HfZrSi2O8 in I-4 by PBE => formation enthalpy -3.09 eV/atom
PtCu2 in P21/m, (010) surface, 6.8 Å film by r2SCAN => average nearest-neighbour interatomic distance 2.513 Å, z_max − z_min of the slab's atomic positions 5.229 Å, shortest nearest-neighbor distance 2.477 Å
(101)-oriented CaFe2P2 surface in I4/mmm, 10.7 Å film by r2SCAN (remark: doubtful: it includes the strain energy of another functional's geometry) => surface energy σ 1.86 J/m2
Ti3NbAl2C2 in P3m1, neutral C vacancy (next to 6 Ti), 32-atom cell by PBEsol => mean radial displacement of the defect's first coordination shell (positive outward) 0.063 Å, maximum host-atom displacement 0.064 Å
MgLu2S4 in I41/amd, Au substituting for Mg, 1 in 4 by PBE+D3(BJ) (remark: doubtful) => net spin magnetization integrated over the cell 0.254 Bohr magnetons, highest spin moment of any atom 0.061 Bohr magnetons
PtNiSi2 in Pmc21 by PBEsol => formation enthalpy -0.66 eV/atom
Pb4HfZrSn2O12 in Amm2 by PBEsol => reciprocal of the direction-averaged inverse hole effective mass 0.631 m0
(001)-oriented Pt2Mo-type VNi2 surface, 7.5 Å film by WC => DOS near EF (about ±0.2 eV) 1.404 states/eV per atom
(100)-oriented BPS4 surface in I-4, 7.9 Å film by LDA => theoretical Eg 1.93 eV; vs lab value: bulk BPS4 (alloy, Ibam): band gap 3.3 eV (UV-vis-NIR spectroscopy)
TiO2-II by SevenNet-l3i5 (machine-learned potential) => volume 10.5 Å3/atom; vs lab value: TiO2 (P42/mnm): volume 10.39 Å³/atom (diffraction)
(110)-oriented zinc blende SiGe surface, 6.0 Å film, hydrogen-capped by HSE06 => electron affinity 2.93 eV
Hg2SSe in P3m1 by PBEsol => elastic modulus C44 11.98 GPa, Poisson's ratio (Hill) 0.381, vL (polycrystal) 3.092 km s⁻¹, polycrystalline shear wave velocity 1.357 km s⁻¹, θD^el 151.8 K